Calculated properties

crystal  symmetry  case  theory  remark  result  experiment
MAX-phase GaV2C  -  -1.5% biaxial strain in the (0001) plane  optB86b-vdW  -  density of states within about 0.2 eV of the Fermi level 0.587 states/eV per atom; energy relative to the unstrained cell 5.578 meV/atom; mean in-plane stress, positive in tension -5.043 GPa  -
ZrLa2CaO6  R3  -  DFT (r2SCAN)  -  static permittivity 21.0  -
Ir3Cr  Pm-3m  +1.5% biaxial strain in the (110) plane, other dimensions held  v2-sregTM  -  net moment 0.33 μB/atom  -
Ba2Ag5BiSe6  C2/m  -  DFT (r2SCAN)  -  calculated band gap 1.22 eV  -
CaFr2H4  I4/mmm  -  SOGGA  -  bulk modulus 17 GPa  -
VFe2ZnN  P4/mmm  -  SCAN  not the ground state; doubtful: it includes the strain energy of another functional's geometry  energy of formation -0.31 eV/atom  -
K2Li2TiSe4  C222  -  DFT-PBEsol  -  static permittivity 11.5  -
LiTaIrAl  F-43m  +1.5% biaxial strain in the (001) plane  DFT-PBEsol  -  volume 14.4 Å³/atom  -
D022 TaPd3  I4/mmm  +3% biaxial strain in the (001) plane  DFT (r2SCAN)  -  volume 15.6 Å³/atom  unstrained TaPd3 (I4/mmm): volume 15.01 Å³/atom (diffraction)
Pd2CoFe3  P4/mmm  on the lattice of Fe3CoNi2  DFT (r2SCAN)  doubtful  lowest optical phonon at the zone centre (negative if imaginary) 90.07 cm⁻¹  -
InZn3ScO6  R3m  -  DFT (r2SCAN)  -  mean electron mass 0.26 m_e  -
AuCuAl2Se4  I-4  -  r²SCAN0  -  calculated smallest direct gap 2.659 eV  -